DFT results

the Ru-Ga compound RuGa2 in Fddd was studied in PET-OMat-S (machine-learned potential), where its volume equals 14 Å³/atom.
ScSbO4 in Cmmm was studied in DFT-LDA, where its volume equals 12 Å³/atom.
PbGe8C in R3m was studied in r²SCAN+rVV10, where its volume equals 22 Å³/atom.
Within r2SCAN meta-GGA, cobalt gallium germanide (Co3Ga2Ge) in Cmmm is found to have a volume of 12 Å³/atom.
yttrium copper selenide (YCuSe2) in P2/m was studied in r²SCAN+D3(BJ), where its volume equals 23 Å³/atom.
Pd was studied in MACE-MPA-0 (machine-learned potential), where its volume equals 16 Å³/atom. Experimentally, it has a volume of 14.75 Å³/atom (diffraction).
Within r2SCAN meta-GGA, K2H6SiO6 in R-3 is found to have a volume of 9 Å³/atom.
Within MACE-MPA-0 (machine-learned potential), LaScGe2 in Amm2 is found to have a volume of 24 Å³/atom.
Within Stillinger-Weber (force field), Cd2Zn3SSe4 in R3m (biaxially strained by -3% in the (11-20) plane) is found to have a volume of 23 Å³/atom.
gold sulfide (Au2S) in Pn-3m (2 GPa) was studied in GGA-PBEsol, where its volume equals 23 Å³/atom. Experimentally, Au2S (Pn-3m) at ambient pressure has a volume of 21.09 Å³/atom (diffraction).
Zr2MoC2N in P-3m1 was studied in OFR2, where its volume equals 12 Å³/atom.
Within GGA-PBEsol, NaBrF2 in P63/mmc is found to have a volume of 18 Å³/atom.
the Ti-Pd compound TiPd5 in Cmmm was studied in mBEEF, where its volume equals 15 Å³/atom.
SrGeF6 in Fm-3m (+2.4% biaxial strain in the (111) plane) was studied in r2SCAN meta-GGA, where its volume equals 19 Å³/atom.
Pb3HgS2Te2 in P3m1 was studied in DFT-LDA, where its volume equals 34 Å³/atom.
Within r²SCAN+D3(BJ), TiSn3S3Se5 in P3m1 is found to have a volume of 24 Å³/atom.